Calculated properties

compound; symmetry; case; method; result; experiment
Ga2Al2SbPAs2; Ama2; -; DFT (r2SCAN); "mass per unit volume 4.356 g/cm3; mean NN distance 2.450 angstrom; cell length a 8.119 angstrom; lattice parameter b 8.126 angstrom; unit-cell edge length c 11.46 angstrom"; -
Ir2Sr3S7; C2/m; -; DFT-PBEsol; ΔH_f -1.05 eV per atom; -
InB2N3; Cm; sheared by +1.5% between the [100] and [010] axes; DFT-PBE; "E_strained − E_unstrained 1.075 meV/atom; shearing stress 2.083 GPa"; -
Ru2CaSrO6; Imm2; uniaxial strain ∥ [100]: -1.5%; DFT (r2SCAN); "electronic DOS in a window of about ±0.2 eV centered on the Fermi energy 0.283 states/eV per atom; electron spin polarization in an energy window around E_F -99.84 %; maximum site-projected spin moment 1.436 μB; E_strained − E_unstrained 1.865 meV/atom; uniaxial stress (+ tensile, − compressive) -3.133 GPa"; -
Nb2MnSi6; C222; -; DFT-PBEsol; "electronic DOS in a window of about ±0.2 eV centered on the Fermi energy 0.254 states/eV per atom; electron spin polarization in an energy window around E_F -57.77 %; maximum site-projected spin moment 1.122 μB"; -
AlInPSb; P-4m2; -; GW (G0W0@PBEsol); computed E_g (direct) 0.594 eV; -
Ni6MoZr; Pmm2; -; WC; computed band gap 0.00 eV; -
rutile NiF2; P42/mnm; -; DFT-PBEsol; maximum site-projected spin moment 1.621 μB; ordered moment = 1.99 μB (for Ni, at a low temperature)
ordered Si0.5Ge0.5; P-3m1; -; GFN1-xTB (tight binding); cell volume per atom 23.1 A^3/atom; -
Li2MnF6; P42/mnm; -; DFT (r2SCAN); maximum site-projected spin moment 2.779 μB; -
Ge2Au2Te5; P-3m1; -; rVV10; "mass per unit volume 7.993 g/cm3; mean NN distance 2.956 angstrom; cell length a 4.272 angstrom; unit-cell edge length c 15.47 angstrom; avg. NN distance at the Au site (6 neighbors) 2.940 angstrom"; -
PbGeSi2O8; C2; -; DFT (r2SCAN); cell volume per atom 14.9 A^3/atom; -